## CsTlSe (P4/nmm)
DFT-LDA results
cell volume per atom: 34.8 A^3/atom

## Sr3Zn4Si2 (C2/m), at 3 GPa
DFT (PBEsol) results
cell volume per atom: 21.9 A^3/atom

## Fe2Co2Cu5Au3 (Cm)
DFT (PBEsol) results
cell volume per atom: 12.8 A^3/atom

## Cd3In (Pm-3m), +1.6% biaxial strain in the (001) plane
DFT (PBEsol) results
remark: without LO-TO splitting
highest Γ-point phonon frequency: 119 cm-1

## Ca4Co3Ir3Pb2 (R-3m), (0001) biaxial strain, ε = +3%
SevenNet-0 (machine-learned potential) results
cell volume per atom: 19.9 A^3/atom

## Ca2Ni4AgP3 (P-4m2)
DFT (PBEsol) results
ΔEf: -0.69 eV/atom

## B19 TiPd (Pmma), under uniaxial strain of +0.5% in the [001] direction
r²SCAN+SOC results
calculated electronic band gap: 0.00 eV

## ZrSn2SSe5 (P3m1)
BEEF-vdW results
remark: doubtful: it includes the strain energy of another functional's geometry
ΔEf: -0.69 eV/atom

## LiReO4 (I4_1cd)
PBE0 results
lowest zone-center optical phonon frequency (negative if imaginary): 40.34 cm-1

## C4H12F4O2Se2Sn2 (P-1), at 2 GPa
PBEsol+D3(BJ) results
conduction-band effective mass: 1.45 m_0

## ordered Ga0.5Al0.5P0.625As0.375 (Pmm2)
DFT (PBEsol) results
ΔEf: -0.43 eV/atom

## Co5Cu (P2/m), (010) biaxial strain, ε = -1.5%
DFT (PBEsol) results
remark: doubtful
strain energy per atom: 6.306 meV/atom

## BaCF (C2/m), +4.5% shear strain between [100] and [010]
HSE06+BSE results
Eb (lowest direct exciton): 1.289 eV
n_BSE(589 nm): 1.830

## MoP2 (Cmc2_1), +1.5% [100] uniaxial strain, lateral dimensions fixed
r²SCAN+D3(BJ) results
DOS near EF (about ±0.2 eV): 0.166 states/eV per atom
strain energy per atom: 3.346 meV/atom
applied uniaxial stress (σ > 0 for tension): 4.792 GPa

## Co5In2Ni (R3m)
HSE06 hybrid DFT results
total magnetic moment per atom: 1.34 μB/atom

## KNbO3 (Pm-3m), -0.5% uniaxial strain along [001]
MACE-MPA-0 (machine-learned potential) results
strain energy per atom: 0.332 meV/atom
applied uniaxial stress (σ > 0 for tension): -1.600 GPa

## YScCO (P6_3mc), lattice fixed to that of YAlCO
ωB97X results
strong optical absorption onset E_onset at 10 μm⁻¹: 7.215 eV
reflectance R at λ = 589 nm: 13.65 %
index of refraction n for 589 nm light: 2.172
589 nm extinction coefficient: 0.000
index of refraction n for 193 nm light: 2.656
193 nm extinction coefficient: 0.000

## Sr2SnO4 (P4_2/ncm), under uniaxial strain of +0.5% in the [001] direction
rigid-ion Morse (force field) results
remark: doubtful
strain energy per atom: 0.191 meV/atom
applied uniaxial stress (σ > 0 for tension): 0.826 GPa

## Ba2SnTe3 (C2/c), (001) biaxial strain, ε = -1.5%
MACE-MPA-0 (machine-learned potential) results
cell volume per atom: 40.5 A^3/atom

## PdPtNi4B2 (Amm2)
r²SCAN+rVV10 results
cell volume per atom: 10.2 A^3/atom

## Te (R-3), at a pressure of 1 GPa
DFT-LDA results
cell volume per atom: 31.1 A^3/atom
measured: Te (P3221) at ambient pressure: volume = 33.77 Å³/atom (diffraction)

## Ru3Co2 (I4/mmm), +1.2% uniaxial strain along [001]
DFT (PBEsol) results
DOS near EF (about ±0.2 eV): 1.306 states/eV per atom
spin polarization near the Fermi level: -7.31 %
largest atomic spin magnetic moment: 1.194 μB
E_MCA (positive: easy axis, negative: easy plane): -0.023 meV/atom
magneto-crystalline anisotropy energy (MAE) per volume (positive values favour an easy axis): -0.306 MJ/m³
orbital magnetic moment of the most magnetic element: 0.050 μB

## Al2Se5 (C2/m)
HSE06+D3 results
cell volume per atom: 25.7 A^3/atom

## Ga2Bi2S5 (P-3m1)
rev-vdW-DF2 results
ΔEf: -0.46 eV/atom

## Ga3Al4As4Sb3 (R3m)
SG4 results
conduction-band effective mass: 0.08 m_0

## Sc2MnCdC (P4/mmm)
r2SCAN meta-GGA results
remark: not the ground state; doubtful
DOS near EF (about ±0.2 eV): 0.501 states/eV per atom
Hill-averaged shear modulus GH: 82.91 GPa
Hill-averaged Young's modulus: 204.8 GPa
stiffness matrix element C11: 257.4 GPa
stiffness matrix element C12: 20.98 GPa
stiffness matrix element C13: 68.30 GPa

## Re3SSe5 (Cm)
rev-vdW-DF2 results
cell volume per atom: 20.0 A^3/atom

## LiAgGa2Se4 (I-4)
MACE-MPA-0 (machine-learned potential) results
ΔEf: -0.70 eV/atom

## CoPtNiSi3 (Pmm2), under uniaxial strain of -1.2% in the [100] direction
PET-OMat-S (machine-learned potential) results
remark: doubtful: it relaxed to a cell whose proportions differ from the given one's by over 8%
cell volume per atom: 13.8 A^3/atom

## Sr2TeCl2 (P-3m1), on the lattice of Ca2TeCl2
rev-vdW-DF2 results
Hill-averaged shear modulus GH: 19.93 GPa
Hill-averaged Young's modulus: 54.04 GPa
stiffness matrix element C11: 81.32 GPa
stiffness matrix element C12: 55.51 GPa
stiffness matrix element C13: 52.80 GPa

## GeSbS (C2/m)
HSE06 hybrid DFT results
DOS near EF (about ±0.2 eV): 0.093 states/eV per atom

## MgTi3Cu4 (R-3m)
EAM (force field) results
remark: without LO-TO splitting
highest Γ-point phonon frequency: 324 cm-1